{"formula": "Co2B (dicobalt boride)", "sg": "I4/mcm", "xc": "r2SCAN meta-GGA", "shear modulus G [GPa]": 133, "Young's modulus (Y) [GPa]": 344}
{"formula": "Fe6Ni5O16Si", "sg": "P2/m", "xc": "r2SCAN meta-GGA", "shear modulus G [GPa]": 76, "Young's modulus (Y) [GPa]": 203}
{"formula": "CdGeAs2 (cadmium germanium diarsenide)", "sg": "P-4m2", "lab value": "CdGeAs2 (I-42d): shear modulus 29.5 GPa, Young's modulus 76 GPa", "xc": "r2SCAN meta-GGA", "shear modulus G [GPa]": 27, "Young's modulus (Y) [GPa]": 69}
{"formula": "ordered Mg0.5Cd0.5S", "sg": "Pna2_1", "xc": "r²SCAN+rVV10", "shear modulus G [GPa]": 18, "Young's modulus (Y) [GPa]": 49}
{"formula": "Be3Co4Rh5", "sg": "P4/mmm", "xc": "r2SCAN meta-GGA", "shear modulus G [GPa]": 101, "Young's modulus (Y) [GPa]": 263}
{"formula": "NaBO2 (sodium metaborate)", "sg": "R-3c", "xc": "r2SCAN meta-GGA", "shear modulus G [GPa]": 23, "Young's modulus (Y) [GPa]": 60}
{"formula": "FeSiTa", "sg": "Pnma", "xc": "r2SCAN meta-GGA", "shear modulus G [GPa]": 113.8, "Young's modulus (Y) [GPa]": 286}
{"formula": "CoMo3S8", "sg": "P3m1", "xc": "r2SCAN meta-GGA", "shear modulus G [GPa]": 27, "Young's modulus (Y) [GPa]": 65}